{"compound": "Lu₂O₂Se", "space_group": "P3̄m1", "method": "HSE", "lattice parameter a [angstrom]": 3.759, "unit-cell edge length c [angstrom]": 6.710, "mass density [g cm⁻³]": 9.319, "mean nearest-neighbour distance [angstrom]": 2.377, "closest atom–atom distance [angstrom]": 2.241, "measured": "a = 3.741 Å (single crystal, 100 K, single-crystal X-ray diffraction)"}
{"compound": "S₃SeSnZr", "space_group": "Imm2", "system": "lead-on-tin substitution, 1 out of 4", "method": "r²SCAN", "lattice parameter a [angstrom]": 7.436, "unit-cell edge length b [angstrom]": 7.540, "unit-cell edge length c [angstrom]": 10.77, "average distance from the dopant site to its 6 nearest neighbors [angstrom]": 2.768, "change in cell volume per atom [%]": 1.710}
{"compound": "Ta5MoN6", "space_group": "P-6", "system": "P substituting for N, 5.56% P", "method": "r²SCAN", "lattice parameter a [angstrom]": 5.257, "unit-cell edge length c [angstrom]": 5.836, "average distance from the dopant site to its 5 nearest neighbors [angstrom]": 2.338, "change in cell volume per atom [%]": 2.983}
{"compound": "Ge₂O₁₂Y₅", "space_group": "C2/m", "system": "zirconium-on-yttrium substitution (site 2 of 3), 1 out of 10", "method": "r²SCAN", "lattice parameter a [angstrom]": 12.18, "unit-cell edge length b [angstrom]": 5.720, "unit-cell edge length c [angstrom]": 7.146, "average distance from the dopant site to its 7 nearest neighbors [angstrom]": 2.191, "change in cell volume per atom [%]": -1.451}
{"compound": "C₅HfTa₂V₂", "space_group": "R3m", "method": "r²SCAN", "lattice parameter a [angstrom]": 3.112, "unit-cell edge length c [angstrom]": 37.61}
{"compound": "Al₂N₆NbW₃", "space_group": "R3", "method": "r²SCAN", "lattice parameter a [angstrom]": 5.226, "unit-cell edge length c [angstrom]": 17.54}
{"compound": "AlCo₂Ir", "system": "(110) thin film, ~7 Å thick", "method": "GGA-PBEsol", "lattice parameter a [angstrom]": 3.703, "unit-cell edge length b [angstrom]": 6.891, "mean nearest-neighbour distance [angstrom]": 2.446, "thickness excluding van der Waals radii [angstrom]": 5.888}
{"compound": "Pt₉Ti₂Zn", "space_group": "P4/mmm", "system": "iridium-on-platinum substitution (site 4 of 4), 1 out of 18", "method": "GGA-PBEsol", "lattice parameter a [angstrom]": 3.889, "unit-cell edge length c [angstrom]": 11.62, "average distance from the dopant site to its 12 nearest neighbors [angstrom]": 2.726, "change in cell volume per atom [%]": -0.293}